Calculated properties

Calculations on tetragonal CoSrSi2 (space group I4/mmm) (at 4 GPa) with MACE-MPA-0 (machine-learned potential) yield an average volume per atom of 19.3 A^3/atom.
With PBE+D3(BJ), we obtain for trigonal Ga3InTeSe3 (space group P3m1) (under biaxial strain of +1% in the (0001) plane) a perpendicular strain ε_⊥ along the (0001) normal of -0.706 %.
Calculations on orthorhombic WRuCN (space group Pmm2) with DFT-LDA yield a magnetic moment per atom of 0.00 μB per atom.
With GGA-PBE, we obtain for rhombohedral CdRuPBi (space group R3m) an a-axis lattice constant of 3.602 Å, a lattice parameter c of 23.64 Å, a theoretical density of 8.505 g/cm³ and a mean NN distance of 2.634 Å.
Calculations on B2 AlTi with DFT-LDA yield an average volume per atom of 15.3 A^3/atom.
Calculations on orthorhombic ZnCd2S2Se (space group Imm2) (under biaxial strain of -1.6% in the (010) plane) with HSE06@PBE yield a theoretical direct band gap of 1.729 eV.
With GGA-PBE, we obtain for rhombohedral Ge2SSe (space group R-3m) a theoretical density of 4.982 g/cm³, a mean NN distance of 2.755 Å, an a-axis lattice constant of 3.925 Å, a lattice parameter c of 19.21 Å and a ⟨d⟩ from the Ge site to its 6 NNs of 2.775 Å.
Calculations on tetragonal ZrHfO4 (space group P-4m2) (uniaxial strain ε = -1.6% along [110]) with WC yield an electron band mass of 0.87 m_e.
Calculations on cubic TiBaO3 (space group Pm-3m) with GGA-PBEsol (remark: doubtful) yield a directionally averaged hole effective mass (harmonic mean) of 1.180 m_e.
Calculations on PI3 (space group R-3) (at 2 GPa) with rev-vdW-DF2 yield an electron band mass of 0.34 m_e.
With PET-OMAD-S (machine-learned potential), we obtain for tetragonal Ti4CN3 (space group P4/mmm) (uniaxial strain ε = -2% along [001]) an average volume per atom of 9.3 A^3/atom.
With r²SCAN, we obtain for tetragonal CdPbTe2 (space group I4/mcm) (at 1.5 GPa) an a-axis lattice constant of 7.995 Å, a lattice parameter c of 7.394 Å, a theoretical density of 8.078 g/cm³, a mean NN distance of 3.008 Å, a shortest Pb nearest-neighbour distance of 3.437 Å and a first-shell Pb bond distance (max.) of 3.998 Å.
Calculations on hexagonal BN with DFT-LDA yield an average volume per atom of 8.6 A^3/atom. In experiments on it, the volume is 9.04 Å³/atom (diffraction).
With Stillinger-Weber (force field), we obtain for beta-GaN a relative energy vs. the wurtzite polymorph of 0.00 meV atom⁻¹.
With HSE06+D3(BJ), we obtain for hexagonal Gd2O3 (space group P-3m1) (-4.5% uniaxial strain along [1-100]) a theoretical band gap of 5.54 eV. As measured, unstrained Gd2O3 (Ia-3) has a band gap of 5.4 eV (at an unstated temperature).
With PET-OMat-S (machine-learned potential), we obtain for monoclinic Si (space group C2/m) (under biaxial strain of -0.8% in the (001) plane) an average volume per atom of 21.0 A^3/atom. Experiment gives unstrained Si (Fd-3m) a volume of 20.02 Å³/atom (298 K, diffraction).
Calculations on Hf2N2O (space group P2/c) with r²SCAN yield a formation energy per atom of -2.49 eV/atom.
With DFT-LDA, we obtain for cubic ScN (space group Fm-3m) a theoretical density of 4.487 g/cm³, a mean NN distance of 2.218 Å, an a-axis lattice constant of 4.436 Å and a ⟨d⟩ from the Sc site to its 6 NNs of 2.218 Å. In experiments on ScN (Fm-3m), the density is 4.34 g/cm³ (NaCl type, 298 K) and a = 4.51 Å (rock-salt).
Calculations on orthorhombic Ti3HfO8 (space group Cmmm) (uniaxial strain ε = +1.5% along [010]) with GGA-PBE yield an average volume per atom of 11.3 A^3/atom.
Calculations on trigonal Mo3NbC2N2 (space group P3m1) (under uniaxial strain of +1.6% in the [11-20] direction, other dimensions fixed) with GGA-PBEsol yield an electronic density of states near the Fermi level (within about 0.2 eV) of 0.346 states/eV per atom, a ΔE vs. the undeformed cell of 4.877 meV atom⁻¹ and a longitudinal stress in uniaxial tension (+) or compression (−) of 9.553 GPa.
With SevenNet-0 (machine-learned potential), we obtain for tetragonal TiZrMg2O6 (space group P4/mmm) (remark: without LO-TO splitting) a top zone-centre optical mode of 916 cm^-1.
Calculations on a nanosheet of Ga6Se5S with GGA-PBEsol (remark: doubtful) yield a valence band maximum below the vacuum level of 5.93 eV.
Calculations on rhombohedral Sn3Ge3P8 (space group R-3m) with GGA-PBEsol yield an electronic density of states near the Fermi level (within about 0.4 eV) of 0.501 states/eV per atom.
Calculations on cubic TiO2 (space group Fd-3m) (under biaxial strain of -0.75% in the (110) plane) with GFN1-xTB (tight binding) (remark: doubtful) yield a directionally averaged hole effective mass (harmonic mean) of 2.265 m_e. Measurements on unstrained TiO2 (anatase, I41/amd) find a hole mass of 0.8 m_e.
Calculations on trigonal GaIn3As4 (space group P3m1) with HSE yield a theoretical direct band gap of 0.391 eV. Experimentally, GaIn3As4 (alloy, F-43m) has a band gap of 0.57 eV (13 K, photoluminescence).
Calculations on rhombohedral V3Sb2 (space group R-3m) with revTPSS yield a theoretical band gap of 0.00 eV. In experiments on it, the band gap is 0 eV (a metal, no gap).
With rev-vdW-DF2, we obtain for rhombohedral BiGaZn6 (space group R-3m) (cell parameters taken from Cd6GaBi) an electronic density of states near the Fermi level (within about 0.2 eV) of 0.456 states/eV per atom.
Calculations on monoclinic Sn4CuAu3 (space group P2/m) (under uniaxial strain of -3% in the [001] direction, other dimensions fixed) with GGA-PBEsol yield an electronic density of states near the Fermi level (within about 0.2 eV) of 0.318 states/eV per atom, a ΔE vs. the undeformed cell of 7.715 meV atom⁻¹ and a longitudinal stress in uniaxial tension (+) or compression (−) of -3.909 GPa.
Calculations on rhombohedral TiHfCN (space group R3m) with GGA-PBEsol yield a theoretical density of 9.761 g/cm³, a mean NN distance of 2.184 Å, an a-axis lattice constant of 3.132 Å, a lattice parameter c of 30.33 Å and a ⟨d⟩ from the Ti site to its 6 NNs of 2.183 Å.
With GGA-PBE, we obtain for orthorhombic NiGe an average volume per atom of 13.9 A^3/atom. In experiments on it, the volume is 13.40 Å³/atom (diffraction).
Calculations on tetragonal HgCd4Te5 (space group I-4) (under biaxial strain of +2% in the (001) plane) with GGA-PBEsol yield a ΔE vs. the undeformed cell of 3.283 meV atom⁻¹ and an average in-plane stress (tensile positive) of 0.758 GPa.
With HSE, we obtain for zincblende BeSe (under uniaxial strain of -3.6% in the [111] direction, other dimensions fixed) a theoretical direct band gap of 5.426 eV. Experiment gives unstrained BeSe (zincblende, F-43m) a smallest direct gap of 5.5 eV (direct gap at zone centre).